rhombohedral Zn₂In₂S₅ (space group R3m, No. 160); PBE; volume 23 Å³/atom; vs lab value: volume = 22.00 Å³/atom (diffraction)
rhombohedral VCl₃ (space group R-3, No. 148); PBE+D3; net moment 0.5 μB/atom
spinel HgCr₂S₄; PBE+U; volume 20 Å³/atom
antifluorite Rb₂S; PBE0; energy of formation -1.1 eV/atom; vs lab value: formation enthalpy = -83.2 kcal/mol (298 K)
pyrite-type RuS2 (space group Pa-3); rVV10; volume 16 Å³/atom; vs lab value: volume = 14.72 Å³/atom (diffraction)
alpha-LiIO₃, structure from r2SCAN relaxation; G₀W₀@r2SCAN; calculated band gap 6.3 eV; vs lab value: band gap = 4.37 eV (room-temperature experimental gap)
zircon GdVO₄; r2SCAN; elastic constant C33 313 GPa; elastic constant C44 46.0 GPa; elastic constant C66 14.4 GPa
C15 MgCu₂; vdW-DF2; lattice constant a 7.214 Å; vs lab value: a = 7.04 Å (Cu2Mg type (C15))